{"formula": "PtNi3Cu2", "sg": "P-3m1", "xc": "optB88-vdW", "density of states within about 0.4 eV of the Fermi level [states/eV per atom]": 1.269, "spin polarisation near the Fermi level [%]": -32.08, "largest spin moment on one atom [μB]": 0.422}
{"formula": "Pt2PdTa3", "sg": "#123", "xc": "DFT-PBEsol", "density of states within about 0.2 eV of the Fermi level [states/eV per atom]": 0.637, "shear modulus (Hill average) [GPa]": 115.2, "Young's modulus (Hill average) [GPa]": 300.7, "elastic constant C11 [GPa]": 466.5, "elastic constant C12 [GPa]": 119.6, "elastic constant C13 [GPa]": 177.4}
{"formula": "GaCuPd2", "sg": "#123", "case": "under biaxial strain of +1.6% in the (001) plane, other dimensions fixed", "xc": "DFT-HSE06", "computed band gap [eV]": 0.00}
{"formula": "CuSb", "sg": "P21/m", "case": "at 8 GPa", "xc": "SevenNet-0 (machine-learned potential)", "volume [Å³/atom]": 17.6}
{"formula": "Cs3SF", "sg": "#221", "xc": "GW (G0W0 from r2SCAN)", "remark": "doubtful: the result may have an error that comes from the set-up or the analysis", "median energy of the optical transitions [eV]": 8.492}
{"formula": "SnNi4SiO8", "sg": "#216", "case": "parallel spins", "xc": "r2SCANh", "net magnetic moment [μB/atom]": 0.57}
{"formula": "Kr", "sg": "Fm-3m", "case": "at 6 GPa", "xc": "MS1", "remark": "doubtful", "hole mass (harmonic mean over directions) [m_e]": 1.125}
{"formula": "Ti2AgLi3Cs4Te8", "sg": "#5", "case": "-1% (001) biaxial strain", "xc": "DFT-PBEsol", "mean electron effective mass [m_e]": 1.52}
{"formula": "Sn4SSe3", "sg": "#12", "case": "-2.4% uniaxial deformation along [001]", "xc": "DFT-r2SCAN", "volume [Å³/atom]": 26.3}
{"formula": "Al3Ga4Sb4As3", "sg": "#44", "xc": "DFT (LDA)", "computed band gap [eV]": 0.51}
{"formula": "C8H5ClAs4", "sg": "P-1", "xc": "DSH+SOC", "computed band gap [eV]": 2.57}
{"formula": "CaSrBa2P2O", "sg": "#63", "xc": "B1WC", "computed band gap [eV]": 1.36}
{"formula": "CaC2", "sg": "#139", "xc": "PET-MAD-S 1.6 (machine-learned potential)", "volume [Å³/atom]": 16.2, "experiment": "CaC2 (P-1): volume = 16.32 Å³/atom (diffraction)"}
{"formula": "C16H24I4CuN2", "sg": "#5", "xc": "DFT (LDA)", "net magnetic moment [μB/atom]": 0.02}
{"formula": "Pb3BeTe3S", "sg": "#160", "xc": "TPSS", "hole mass (harmonic mean over directions) [m_e]": 0.370}
{"formula": "Tl3AsSe3", "sg": "#160", "case": "+1.5% uniaxial deformation along [1-100]", "xc": "TPSS", "volume [Å³/atom]": 29.7, "experiment": "unstrained Tl3AsSe3 (R3m): volume = 28.50 Å³/atom (diffraction)"}